DFT results

ordered In0.25Ga0.75Se0.5S0.5 (#156), (0001)-plane biaxial strain: +1.2% by PBE+D3(BJ) -> lattice constant a 3.799 angstrom, c-axis lattice parameter 15.79 angstrom, density 4.593 g/cm^3, average nearest-neighbor distance 2.472 angstrom, distance from selenium to the closest atom in its first coordination shell 2.489 angstrom, longest Se bond length in the first coordination shell 2.491 angstrom
Al1 Co4 O8 Si1 (#216), under uniaxial strain of +2.4% in the [111] direction by GGA-PBE -> lattice constant a 8.240 angstrom, density 4.975 g/cm^3, average nearest-neighbor distance 1.814 angstrom, distance from oxygen to the closest atom in its first coordination shell 1.679 angstrom, longest O bond length in the first coordination shell 1.790 angstrom, mean transverse normal strain -0.766 %
lead cadmium sulfide PbCdS2 (#156) by GGA-PBE -> lattice constant a 4.253 angstrom, c-axis lattice parameter 7.840 angstrom, density 5.188 g/cm^3, average nearest-neighbor distance 2.640 angstrom
Ge1 Pt6 Si2 (#174), under uniaxial strain of +2% in the [0001] direction by r²SCAN -> lattice constant a 6.489 angstrom, c-axis lattice parameter 3.689 angstrom, density 16.04 g/cm^3, average nearest-neighbor distance 2.441 angstrom, distance from germanium to the closest atom in its first coordination shell 2.407 angstrom, longest Ge bond length in the first coordination shell 2.407 angstrom
hcp magnesium metal by r²SCAN -> lattice constant a 3.174 angstrom, c-axis lattice parameter 5.141 angstrom, density 1.799 g/cm^3, average nearest-neighbor distance 3.157 angstrom, distance from magnesium to the closest atom in its first coordination shell 3.157 angstrom, longest Mg bond length in the first coordination shell 3.174 angstrom [expt.: a = 3.209, c = 5.21 Å (hcp, 298 K), density 1.74 g/cm³ (hex)]
Au1 Ga1 Se1 Te1 (#160), (0001)-plane biaxial strain: +0.5% by GGA-PBEsol -> lattice constant a 4.316 angstrom, c-axis lattice parameter 20.31 angstrom, density 7.193 g/cm^3, average nearest-neighbor distance 2.503 angstrom, distance from tellurium to the closest atom in its first coordination shell 2.731 angstrom, out-of-plane strain ε_⊥ for the (0001) orientation -0.380 %
erbium iron germanide ErFe6Ge6 (#191) by GGA-PBE -> lattice constant a 5.090 angstrom, c-axis lattice parameter 8.132 angstrom
orthorhombic tridymite (silicon dioxide) (#20), under uniaxial strain of +1.5% in the [100] direction by GGA-PBE -> lattice constant a 5.102 angstrom, b-axis length 8.903 angstrom, density 2.081 g/cm^3, average nearest-neighbor distance 1.631 angstrom, distance from silicon to the closest atom in its first coordination shell 1.625 angstrom, longest Si bond length in the first coordination shell 1.637 angstrom [expt.: SiO2 (C2221): a = 5.034, b = 8.755, c = 8.212 Å (diffraction, on the paper's own axes); unstrained SiO2 (α-tridymite, C2221): density 2.26 g/cm³]
Ge1 O2 Zn1 (#12), under an applied pressure of 1.5 GPa by rev-vdW-DF2 -> lattice constant a 4.405 angstrom, b-axis length 4.255 angstrom, c-axis lattice parameter 10.06 angstrom, density 5.994 g/cm^3, average nearest-neighbor distance 2.041 angstrom, distance from zinc to the closest atom in its first coordination shell 2.104 angstrom
silver indium antimonide Ag5In3Sb4 (#25) by GGA-PBEsol -> lattice constant a 4.118 angstrom, b-axis length 4.139 angstrom, c-axis lattice parameter 16.00 angstrom, density 8.347 g/cm^3, average nearest-neighbor distance 2.944 angstrom, distance from antimony to the closest atom in its first coordination shell 2.891 angstrom
potassium yttrium copper oxide KYCuO3 (#44) by GGA-PBEsol -> lattice constant a 3.371 angstrom, b-axis length 3.903 angstrom, c-axis lattice parameter 11.97 angstrom, density 5.052 g/cm^3, average nearest-neighbor distance 2.048 angstrom
Hf3Zr2N5 (R-3m), at 12 GPa by r²SCAN -> lattice constant a 3.167 angstrom, c-axis lattice parameter 38.94 angstrom, density 11.61 g/cm^3, average nearest-neighbor distance 2.220 angstrom, distance from nitrogen to the closest atom in its first coordination shell 2.194 angstrom, longest N bond length in the first coordination shell 2.287 angstrom
Al2 As5 In5 P2 (#160), under uniaxial strain of +1% in the [0001] direction by GGA-PBEsol -> lattice constant a 4.170 angstrom, c-axis lattice parameter 72.46 angstrom, density 4.859 g/cm^3, average nearest-neighbor distance 2.542 angstrom, distance from arsenic to the closest atom in its first coordination shell 2.462 angstrom, longest As bond length in the first coordination shell 2.657 angstrom
rutile WO2 (P42/mnm) by GGA-PBE -> lattice constant a 4.995 angstrom, c-axis lattice parameter 2.702 angstrom, density 10.63 g/cm^3, average nearest-neighbor distance 1.981 angstrom [expt.: WO2 (monoclinic, P21/c): density 10.8 g/cm³ (298 K)]
tetragonal BaTiO3 (P4mm), +2% biaxial strain in the (110) plane by GGA-PBE -> lattice constant a 4.019 angstrom, c-axis lattice parameter 4.312 angstrom, density 5.563 g/cm^3, average nearest-neighbor distance 2.093 angstrom, distance from barium to the closest atom in its first coordination shell 2.814 angstrom, longest Ba bond length in the first coordination shell 3.066 angstrom [expt.: unstrained BaTiO3 (P4mm): density 5.9 g/cm³ (single crystal, given as specific gravity); unstrained BaTiO3 (tetragonal perovskite, P4mm): a = 3.992, c = 4.036 Å (298 K)]
calcium cobalt oxide CaCo2O3 (#59) by PBE+U -> lattice constant a 4.228 angstrom, b-axis length 10.32 angstrom, c-axis lattice parameter 3.644 angstrom
Ge5 Si7 (#156), under uniaxial strain of -1% in the [1-100] direction by GGA-PBEsol -> lattice constant a 3.873 angstrom, c-axis lattice parameter 19.34 angstrom, density 3.674 g/cm^3, average nearest-neighbor distance 2.382 angstrom, distance from silicon to the closest atom in its first coordination shell 2.366 angstrom, longest Si bond length in the first coordination shell 2.415 angstrom
B2 C2 Cr5 Sc2 (#55) by GGA-PBE -> lattice constant a 8.421 angstrom, b-axis length 9.069 angstrom, c-axis lattice parameter 2.958 angstrom
Ga2PAs (Cm) by GGA-PBEsol -> lattice constant a 14.56 angstrom, b-axis length 3.912 angstrom, c-axis lattice parameter 9.339 angstrom, density 4.778 g/cm^3, average nearest-neighbor distance 2.378 angstrom, angle between the a and c axes of the conventional cell 105.9 degrees
ordered Hf0.5Ti0.5S2 (#164), under uniaxial strain of +1.2% in the [0001] direction by PBE+D3(BJ) -> lattice constant a 3.491 angstrom, c-axis lattice parameter 11.41 angstrom, density 4.890 g/cm^3, average nearest-neighbor distance 2.478 angstrom, distance from titanium to the closest atom in its first coordination shell 2.440 angstrom, longest Ti bond length in the first coordination shell 2.440 angstrom
Ta3SnS6 (P63/mcm), -1.6% biaxial strain in the (11-20) plane by GGA-PBEsol -> lattice constant a 5.669 angstrom, c-axis lattice parameter 14.27 angstrom, density 7.061 g/cm^3, average nearest-neighbor distance 2.481 angstrom, distance from tantalum to the closest atom in its first coordination shell 2.444 angstrom, longest Ta bond length in the first coordination shell 2.483 angstrom
rock-salt ErSb (Fm-3m), -1% biaxial strain in the (111) plane by GGA-PBE -> lattice constant a 6.231 angstrom, density 7.939 g/cm^3, average nearest-neighbor distance 3.115 angstrom, distance from antimony to the closest atom in its first coordination shell 3.115 angstrom, longest Sb bond length in the first coordination shell 3.115 angstrom, out-of-plane strain ε_⊥ for the (111) orientation 1.319 % [expt.: unstrained ErSb (Fm-3m): a = 6.106 Å (diffraction)]
ordered Sc0.25Ga0.5Al0.25N (#156), (0001)-plane biaxial strain: +1.2% by GGA-PBE -> lattice constant a 3.305 angstrom, c-axis lattice parameter 10.47 angstrom, density 4.482 g/cm^3, average nearest-neighbor distance 1.972 angstrom, distance from nitrogen to the closest atom in its first coordination shell 1.890 angstrom, longest N bond length in the first coordination shell 2.151 angstrom
lithium silver manganese oxide Li2AgMnO3 (#136) by PBE+U -> lattice constant a 8.514 angstrom, c-axis lattice parameter 4.384 angstrom